First-principles data

Formula	Symmetry	expt.	Theory	Energy of formation [eV per atom]
Fe<sub>3</sub>Pd	Fm-3m	-	r2SCAN	0.01
MgIn2O4	Imma	-	r2SCAN	-2.14
Fe<sub>6</sub>Ge<sub>2</sub>B	P-62m	-	r2SCAN	-0.11
GdB2O4F	P21/c	-	r2SCAN	-3.13
Sr<sub>3</sub>TcO<sub>6</sub>	P2<sub>1</sub>/c	-	r2SCAN	-2.58
Ta5AuS	F-43m	-	r2SCAN	-0.39
As2Se6S	C2/m	-	r²SCAN+D4	0.13
Ca<sub>4</sub>Sb<sub>2</sub>Te	Fd-3m	-	r²SCAN+rVV10	-1.26
CeHf<sub>2</sub>N<sub>4</sub>	Cmcm	-	r2SCAN	-1.82
Sn<sub>2</sub>OI<sub>2</sub>	C2/m	-	HSE06	-0.80
PtSe<sub>4</sub>	P2<sub>1</sub>/c	-	rev-vdW-DF2	-0.17
NaTaO<sub>3</sub>	C2/m	NaTaO3 (orthorhombic perovskite, Pnma): formation enthalpy = -1378 kJ/mol (powder, 298 K, oxide melt solution calorimetry with thermochemical cycle)	r²SCAN+rVV10	-2.87